Calculated properties

MnCu3Te2Se2 (space group Cmm2) was studied in r2SCAN, where its bulk modulus equals 23 GPa.
tetragonal Mn2PtNiN (space group P4/mmm) (10 GPa) was studied in TM, where its density of states within about 0.2 eV of the Fermi level equals 0.676 states/eV per atom, its spin polarisation near the Fermi level equals -3.82 % and its largest spin moment on one atom equals 3.272 μB.
Within PBEsol, tetragonal Y2Pt2In (space group P4/mbm) is found to have a volume of 21.4 Å³/atom.
NbRuCoAl (space group Pmmm) was studied in r2SCAN, where its formation energy equals -0.46 eV/atom.
monoclinic MoSSe (space group Cm) was studied in PET-MAD-S 1.6+D3(BJ) (machine-learned potential), where its volume equals 19.3 Å³/atom.
Within PBEsol, ZnZr4In5 (space group P4/mmm) is found to have a density of states within about 0.2 eV of the Fermi level of 0.586 states/eV per atom.
monoclinic In3GaP3As (space group Cm) was studied in PBEsol, where its onset of strong absorption (10 per μm) equals 1.804 eV, its reflectance at 589 nm equals 41.27 %, its refractive index at 589 nm equals 4.301, its extinction coefficient at 589 nm equals 1.091, its refractive index at 193 nm equals 1.070 and its extinction coefficient at 193 nm equals 2.494.
tetragonal Cr5Mo2 (space group I4/mmm) was studied in r2SCAN, where its density of states within about 0.2 eV of the Fermi level equals 0.697 states/eV per atom.
Within r2SCAN, tetragonal Mg3SnSe4 (space group I-42m) is found to have a formation energy of -1.10 eV/atom.
monoclinic Cr6Al2GaB6 (space group C2/m) was studied in r2SCAN, where its density of states within about 0.4 eV of the Fermi level equals 0.588 states/eV per atom.
Within rVV10, rhombohedral SiAs (space group R3m) is found to have a shear modulus (Hill average) of 24.34 GPa, a Young's modulus (Hill average) of 60.19 GPa, an elastic constant C11 of 134.6 GPa, an elastic constant C12 of 29.49 GPa and an elastic constant C13 of 12.89 GPa.
In experiments on unstrained MgCu2SiS4 (Pmn21), the volume is 18.83 Å³/atom (293 K, diffraction). Within r2SCAN, wurtzite-stannite MgCu2SiS4 (under biaxial strain of +1.5% in the (100) plane) is found to have a volume of 18.9 Å³/atom.